Mn3W (space group Fm-3m) / SevenNet-0 (machine-learned potential) / ΔEf: -0.1 eV per atom
BiY3O4Se2 (space group Amm2) / TPSS (remark: doubtful: it includes the strain energy of another functional's geometry) / ΔEf: -2.7 eV per atom
ThCr2Si2-type Ru2BaAs2 / DFT-PBEsol / ΔEf: -0.7 eV per atom
Al3GaAs2Sb2 (space group Pm) / MS2 (remark: doubtful: it includes the strain energy of another functional's geometry) / ΔEf: -0.3 eV per atom
BeSiP2 (space group R3m) / PET-OMAD-S (machine-learned potential) / ΔEf: -0.3 eV per atom
GaInNSb (space group P3m1) / DFT-PBEsol / ΔEf: 0.1 eV per atom
SnSiGe2 (space group R3m) / DFT-PBEsol / ΔEf: 0.1 eV per atom
HfSi2N4 (space group R3m) / DFT (LDA) / ΔEf: -1.3 eV per atom
Sn2GeC2Si7 (space group Cm) / DFT (LDA) (remark: doubtful: it includes the strain energy of another functional's geometry) / ΔEf: 0.4 eV per atom
Ni3Pt2Co3 (space group Pmmm) / MACE-MPA-0 (machine-learned potential) / ΔEf: -0.1 eV per atom
alpha-GeTe (space group R3m) / DFT-PBE / ΔEf: -0.1 eV per atom [expt.: formation enthalpy = -49.5 kJ/mol (powder, 298 K)]
Mg6Al2ScGaO12 (space group Pm) / RPBE (remark: doubtful: it includes the strain energy of another functional's geometry) / ΔEf: -2.4 eV per atom